Calculated properties

| compound | symmetry | system | theory | remark | result | measured |
|---|---|---|---|---|---|---|
| SnHfS4 | P-3m1 | [11-20] axis strained uniaxially by +1% | GW (G0W0 from LDA) | - | theoretical band gap 1.8 eV | - |
| geikielite (TiMgO3) | - | - | DFT-PBEsol | - | V/N 10 A^3/atom | volume 10.25 Å³/atom (diffraction) |
| AlB4As5 | R3m | - | PET-MAD-S 1.6 (machine-learned potential) | - | C44 77.83 GPa | - |
| TaZrNbO6 | P3m1 | - | DFT-PBE | - | near-Fermi-level density of states (DOS, window half-width ≈ 0.2 eV) 0.792 states/eV per atom | - |
| ordered InP0.5As0.5 | P3m1 | - | GFN1-xTB (tight binding) | - | V/N 27 A^3/atom | - |
| ordered W0.5Mo0.5O3 | Fm-3m | biaxial ε_∥ = +2.4%, (001) plane | DFT-PBE | - | total energy per atom referenced to zero strain 23.02 meV atom⁻¹; average in-plane stress (σ_xx + σ_yy)/2 (tensile > 0) 11.82 GPa | - |
| ZrHf5N6 | P-6m2 | biaxially strained by -3.6% in the (11-20) plane, cell otherwise fixed | DFT-PBE | doubtful | total energy per atom referenced to zero strain 69.01 meV atom⁻¹ | - |
| Be2Na2AsSb | P-6m2 | - | SCAN | - | V/N 21 A^3/atom | - |
| AgScRb2Br6 | Fm-3m | biaxial ε_∥ = +3%, (111) plane | DFT-PBE | - | orientationally averaged effective hole mass (harmonic average) 0.709 mₑ; total energy per atom referenced to zero strain 5.553 meV atom⁻¹; average in-plane stress (σ_xx + σ_yy)/2 (tensile > 0) 0.841 GPa | - |
| L12 Fe3Pt | Pm-3m | - | DFT-PBEsol | - | near-Fermi-level density of states (DOS, window half-width ≈ 0.2 eV) 1.133 states/eV per atom; spin polarization near the Fermi level -57.41 %; largest atomic spin magnetic moment 2.693 μB | ordered moment 2.7 μB (for Fe) |
| FeSb2 | I4/mcm | [001] axis strained uniaxially by -1% | MACE-MPA-0 (machine-learned potential) | - | total energy per atom referenced to zero strain 0.633 meV atom⁻¹; uniaxial normal stress (compression negative) -1.005 GPa | - |
| wurtzite ZnO | P6_3mc | - | DFT-r2SCAN | - | V/N 12 A^3/atom | volume 11.90 Å³/atom (293 K, diffraction) |